First-principles data

r2SCAN gives NaCa8SmTi10Si10O50 in P1 a bulk modulus K of 133 GPa. r2SCAN predicts that Th2S3-type Ti2O3 in Pnma has a bulk modulus K of 259 GPa. Experiment gives Ti2O3 (Pnma) a bulk modulus of 258.3 GPa (powder, synchrotron X-ray diffraction under pressure). r2SCAN+U gives triclinic Mg3V4(PO4)6 in P-1 a bulk modulus K of 131 GPa. r2SCAN predicts that rhombohedral Fe3Co2 in R-3m has a bulk modulus K of 194 GPa. r2SCAN gives monoclinic Ca2RuGe2 in C2/m a bulk modulus K of 65 GPa. r2SCAN+rVV10 predicts that GeSe in Cmcm has a bulk modulus K of 29 GPa. As measured, GeSe (Pnma) has a bulk modulus of 37.9 GPa. r2SCAN predicts that orthorhombic LaCo2Ga5 in Immm has a bulk modulus K of 94 GPa. r2SCAN predicts that tetragonal FeIr4 in I4/m has a bulk modulus K of 320 GPa. r2SCAN+rVV10 gives monoclinic Y4ZnI5 in C2/m a bulk modulus K of 29 GPa. r2SCAN+rVV10 predicts that cubic La4Au2O in Fd-3m has a bulk modulus K of 69 GPa. r2SCAN+rVV10 gives scheelite-type LuVO4 a bulk modulus K of 171 GPa. In the lab, LuVO4 (I41/amd) shows a bulk modulus of 147 GPa (powder, high-pressure X-ray diffraction in methanol-ethanol). PBEsol predicts that filled skutterudite LaRu4Sb12 has a bulk modulus K of 107 GPa. Experimentally, LaRu4Sb12 (Im-3) has a bulk modulus of 98 GPa (filled skutterudite). r2SCAN gives Sc2GeTe4 in R-3m a bulk modulus K of 25 GPa. r2SCAN predicts that B-Gd2O3 has a bulk modulus K of 146 GPa. In the lab, Gd2O3 (C2/m) shows a bulk modulus of 147 GPa (powder, pressure-volume equation of state). r2SCAN predicts that Pt8In in I4/mmm has a bulk modulus K of 249 GPa. r2SCAN+rVV10 gives tetragonal CuAlGeTe4 in I-4 a bulk modulus K of 39 GPa.